Simulation summary

Formula, Space group, Case, Method, Calculated Eg^dir [eV], lab value
HfS₃, #11, uniaxial [010] strain of +3%, rVV10, 1.280, "HfS3 (monoclinic ZrSe3-type, P21/m): smallest direct gap 2.3 eV (nanostructure, UV-vis-NIR absorption)"
TlKS, #156, -, PBEsol, 1.637, -